Calculations on CrCoGe2 in No. 4 (uniaxial strain ∥ [001]: -2%) with GGA-PBE yield a total magnetic moment per atom of 0.23 μB/atom.

With GGA-PBE, we obtain for B1 NaBr (uniaxial strain ∥ [001]: +1%) a wavenumber of the lowest-lying optical phonon at the Brillouin zone centre (negative if imaginary) of 114.7 cm⁻¹, a one-third of the trace of the high-frequency dielectric tensor of 2.828, a static refractive index n(0) averaged over directions of 1.682 and a linear birefringence (e-ray index minus o-ray index) of 0.000. In experiments on unstrained NaBr (Fm-3m), the electronic permittivity is 2.62 (square of refractive index, labelled sodium D line) and the refractive index is 1.6412 (at 589.3 nm).